LaYAl2O6 in I-42m, biaxially strained by +0.8% in the (001) plane
functional: DFT (PBEsol)
cell parameter a: 5.299 Å
cell length c: 7.496 Å
mass density: 5.960 g/cm3
average nearest-neighbour interatomic distance: 1.995 Å
shortest Y–X distance (X in the first shell): 2.330 Å
maximum distance from Y to its first-shell neighbors: 2.650 Å

low quartz (SiO2)
functional: DFT (PBE)
cell parameter a: 5.029 Å
cell length c: 5.518 Å
mass density: 2.476 g/cm3
average nearest-neighbour interatomic distance: 1.625 Å
shortest O–X distance (X in the first shell): 1.625 Å
maximum distance from O to its first-shell neighbors: 1.628 Å
expt.: a = 4.91, c = 5.41 Å (α-quartz), density = 2.66 g/cm³ (quartz, amethyst variety)

AlPO4 in I-4
functional: DFT (PBEsol)
cell parameter a: 5.050 Å
cell length c: 7.417 Å
mass density: 2.141 g/cm3
average nearest-neighbour interatomic distance: 1.568 Å
expt.: AlPO4 (berlinite, P3121): density = 2.64 g/cm³ (natural crystal)

ordered Sn0.125Ge0.875 in Cm, biaxially strained by -2% in the (001) plane
functional: DFT (PBEsol)
cell parameter a: 13.29 Å
b-axis length: 4.005 Å
cell length c: 7.178 Å
mass density: 5.523 g/cm3
average nearest-neighbour interatomic distance: 2.450 Å
shortest Sn–X distance (X in the first shell): 2.570 Å

Y2Ru3Ni in R-3m
functional: DFT (PBEsol)
cell parameter a: 5.181 Å
cell length c: 12.84 Å
mass density: 9.008 g/cm3
average nearest-neighbour interatomic distance: 2.743 Å
shortest Ni–X distance (X in the first shell): 2.611 Å
maximum distance from Ni to its first-shell neighbors: 2.611 Å

wurtzite CdSe in P63mc, -0.75% biaxial strain in the (0001) plane
functional: DFT (PBEsol)
cell parameter a: 4.263 Å
cell length c: 7.061 Å
mass density: 5.719 g/cm3
average nearest-neighbour interatomic distance: 2.621 Å
shortest Cd–X distance (X in the first shell): 2.621 Å
maximum distance from Cd to its first-shell neighbors: 2.630 Å
expt.: unstrained CdSe (P63mc): density = 5.74 g/cm³ (300 K); unstrained CdSe (wurtzite, P63mc): a = 4.298, c = 7.016 Å

ordered W0.5Mo0.5N in P6_3/mmc, +1.5% strain applied along the [0001] axis
functional: DFT (PBEsol)
cell parameter a: 2.821 Å
cell length c: 11.60 Å
mass density: 12.79 g/cm3
average nearest-neighbour interatomic distance: 2.168 Å
shortest W–X distance (X in the first shell): 2.206 Å
maximum distance from W to its first-shell neighbors: 2.206 Å

R-Nb2O5
functional: DFT (PBEsol)
cell parameter a: 12.87 Å
b-axis length: 3.818 Å
cell length c: 3.949 Å
mass density: 4.548 g/cm3
average nearest-neighbour interatomic distance: 1.861 Å
angle between the a and c axes of the conventional cell: 90.66 °
expt.: Nb2O5 (phase not stated): density = 4.7 g/cm³

Mn2Nb2O7 in Fd-3m
functional: PBE+U
cell parameter a: 10.40 Å

CrSBr in Pmmn
functional: rev-vdW-DF2
cell parameter a: 3.522 Å
b-axis length: 4.708 Å
cell length c: 7.978 Å
mass density: 4.116 g/cm3
average nearest-neighbour interatomic distance: 2.422 Å
expt.: a = 3.5, b = 4.78 Å (FeOCl-type layered, powder, X-ray pair distribution function refinement, on the paper's own axes), density = 4.148 g/cm³ (single crystal, 100 K, X-ray density, single-crystal X-ray diffraction)

WMo2S6 in Cm, +0.75% strain applied along the [010] axis
functional: PBE+D3(BJ)
cell parameter a: 15.06 Å
b-axis length: 3.178 Å
cell length c: 7.003 Å
mass density: 6.054 g/cm3
average nearest-neighbour interatomic distance: 2.399 Å
shortest W–X distance (X in the first shell): 2.397 Å

Sr4ScNbSe8 in C2/m, at 6 gigapascals
functional: DFT (PBE)
cell parameter a: 15.97 Å
b-axis length: 4.966 Å
cell length c: 9.818 Å
mass density: 5.058 g/cm3
average nearest-neighbour interatomic distance: 2.647 Å
shortest Nb–X distance (X in the first shell): 2.483 Å

SrSc2ZrO6 in P4/mmm, at 3 gigapascals
functional: DFT (PBEsol)
cell parameter a: 3.891 Å
cell length c: 8.050 Å
mass density: 4.970 g/cm3
average nearest-neighbour interatomic distance: 2.112 Å
average nearest-neighbor distance at the 12-coordinate Zr site: 2.591 Å

LuFeCrO4 in R3m
functional: DFT (PBE)
cell parameter a: 3.439 Å
cell length c: 25.17 Å
mass density: 6.700 g/cm3
average nearest-neighbour interatomic distance: 2.016 Å

SrZnPF in P4/nmm
functional: DFT (PBEsol)
cell parameter a: 3.981 Å
cell length c: 8.891 Å
mass density: 4.784 g/cm3
average nearest-neighbour interatomic distance: 2.456 Å
expt.: a = 4.032 Å

Au3Cu4 in Imm2, biaxially strained by -1% in the (001) plane
functional: DFT (PBEsol)
cell parameter a: 2.740 Å
b-axis length: 3.439 Å
cell length c: 20.46 Å
mass density: 14.55 g/cm3
average nearest-neighbour interatomic distance: 2.580 Å
shortest Cu–X distance (X in the first shell): 2.478 Å

B3P2As in Cmc2_1
functional: r2SCAN meta-GGA
cell parameter a: 3.246 Å
b-axis length: 16.88 Å
cell length c: 5.386 Å
mass density: 3.810 g/cm3
average nearest-neighbour interatomic distance: 1.972 Å

ordered SnSe0.4Te0.6 in R-3m, -2.4% strain applied along the [0001] axis
functional: r2SCAN meta-GGA
cell parameter a: 4.444 Å
cell length c: 52.52 Å
mass density: 6.290 g/cm3
average nearest-neighbour interatomic distance: 3.092 Å
shortest Te–X distance (X in the first shell): 3.156 Å
maximum distance from Te to its first-shell neighbors: 3.164 Å

Ba2ZrTiO6 in Amm2
functional: DFT-LDA
cell parameter a: 8.032 Å
b-axis length: 5.798 Å
cell length c: 5.827 Å
mass density: 6.238 g/cm3
average nearest-neighbour interatomic distance: 2.114 Å
shortest O–X distance (X in the first shell): 1.849 Å

PbCdTe2 in R-3m, biaxially strained by +0.5% in the (0001) plane
functional: DFT (PBE)
cell parameter a: 4.503 Å
cell length c: 21.76 Å
mass density: 7.496 g/cm3
average nearest-neighbour interatomic distance: 3.127 Å
shortest Pb–X distance (X in the first shell): 3.263 Å
maximum distance from Pb to its first-shell neighbors: 3.263 Å

CrTaO4 in Cmmm
functional: DFT (PBE)
cell parameter a: 6.519 Å
b-axis length: 6.640 Å
cell length c: 3.074 Å
mass density: 7.411 g/cm3
average nearest-neighbour interatomic distance: 1.996 Å
shortest Ta–X distance (X in the first shell): 1.985 Å

Ta2WMoSi8 in Cmm2
functional: r2SCAN meta-GGA
cell parameter a: 4.594 Å
b-axis length: 7.962 Å
cell length c: 9.159 Å
mass density: 8.588 g/cm3
average nearest-neighbour interatomic distance: 2.630 Å

ZnV2O6 in C2, +1.5% strain applied along the [001] axis
functional: DFT (PBEsol)
cell parameter a: 9.822 Å
b-axis length: 3.591 Å
cell length c: 6.833 Å
mass density: 3.648 g/cm3
average nearest-neighbour interatomic distance: 1.737 Å
shortest V–X distance (X in the first shell): 1.659 Å
expt.: unstrained ZnV2O6 (C2): density = 4350 kg/m³, or 4.35 g/cm³

ordered ScTe0.5Se0.5 in P3m1, biaxially strained by +1.6% in the (0001) plane
functional: PBE+D3(BJ)
cell parameter a: 3.906 Å
cell length c: 22.07 Å
mass density: 5.065 g/cm3
average nearest-neighbour interatomic distance: 2.779 Å
shortest Se–X distance (X in the first shell): 2.619 Å
maximum distance from Se to its first-shell neighbors: 2.834 Å

MoSSe in P3m1, biaxially strained by -0.75% in the (0001) plane
functional: PBE+D3(BJ)
cell parameter a: 3.187 Å
cell length c: 24.87 Å
mass density: 6.285 g/cm3
average nearest-neighbour interatomic distance: 2.449 Å
shortest S–X distance (X in the first shell): 2.398 Å
maximum distance from S to its first-shell neighbors: 2.408 Å
expt.: MoSSe (P3m1): a = 3.25 Å (film, 1 layer, 13 K, STM height profile)

Mn2CoPO7 in Cm
functional: PBE+U
cell parameter a: 6.229 Å
b-axis length: 8.496 Å
cell length c: 4.934 Å
angle between the a and c axes of the conventional cell: 100.8 °

c-Si
functional: r2SCAN meta-GGA
cell parameter a: 5.444 Å
mass density: 2.312 g/cm3
average nearest-neighbour interatomic distance: 2.357 Å
expt.: a = 5.431 Å (diamond cubic, 300 K), density = 2.34 g/cm³ (diamond, theoretical (fully dense))

Ru3Ir in Imm2, biaxially strained by -0.8% in the (100) plane
functional: DFT (PBEsol)
cell parameter a: 2.713 Å
b-axis length: 8.471 Å
cell length c: 4.641 Å
mass density: 15.43 g/cm3
average nearest-neighbour interatomic distance: 2.624 Å
shortest Ru–X distance (X in the first shell): 2.623 Å

ordered Sn0.5Si0.5C in P6_3mc, -1% strain applied along the [0001] axis
functional: DFT (PBE)
cell parameter a: 3.346 Å
cell length c: 10.94 Å
mass density: 5.349 g/cm3
average nearest-neighbour interatomic distance: 1.960 Å
shortest C–X distance (X in the first shell): 1.859 Å
maximum distance from C to its first-shell neighbors: 2.199 Å

In2TeS in Fmmm
functional: r2SCAN meta-GGA
cell parameter a: 6.985 Å
b-axis length: 11.75 Å
cell length c: 11.77 Å
mass density: 5.355 g/cm3
average nearest-neighbour interatomic distance: 2.829 Å
shortest S–X distance (X in the first shell): 2.504 Å

Ti2CN in R-3m
functional: DFT-LDA
cell parameter a: 2.980 Å
cell length c: 14.63 Å
mass density: 5.388 g/cm3
average nearest-neighbour interatomic distance: 2.108 Å
shortest N–X distance (X in the first shell): 2.112 Å
maximum distance from N to its first-shell neighbors: 2.112 Å

Al2Cu in C2/m
functional: r2SCAN meta-GGA
cell parameter a: 13.84 Å
b-axis length: 2.770 Å
cell length c: 4.640 Å
mass density: 4.602 g/cm3
average nearest-neighbour interatomic distance: 2.611 Å
angle between the a and c axes of the conventional cell: 107.5 °
expt.: Al2Cu (C16, I4/mcm): density = 4.357 g/cm³